DFT results

Li7Lu3Cu2As6 in P31m by HSE06 → calculated bandgap 0.51 eV
LaTh2O4N in Cm by HSE06 → calculated bandgap 2.96 eV
LiMnS2 in Pnnm by r2SCAN → calculated bandgap 1.10 eV
Hg5Br3Cl in Cm by HSE06 → calculated bandgap 2.36 eV
LiLa2NbO6 in R-3 by an optimally tuned hybrid with spin-orbit coupling → calculated bandgap 5.61 eV
Ba2UVO6 in Fm-3m by r²SCAN+U → calculated bandgap 0.92 eV
K2TlVSe4 in I-42m by HSE06 → calculated bandgap 2.12 eV
Na2YAuO3 in P4/mmm by HSE06 → calculated bandgap 2.04 eV
ThCr2Si2-type BaZn2As2 by HSE06 with spin-orbit coupling → calculated bandgap 0.17 eV [expt.: band gap = 0.23 eV (tetragonal ThCr2Si2-type (beta), ceramic, four-probe dc conductivity)]
Tm2O2Se in P-3m1 by r2SCAN (remark: 4f levels left out) → calculated bandgap 2.53 eV
Cs4NiO2Br3 in P-1 by r2SCAN → calculated bandgap 0.80 eV
SrMn2O4 in R-3m by r²SCAN+U+rVV10 → calculated bandgap 1.18 eV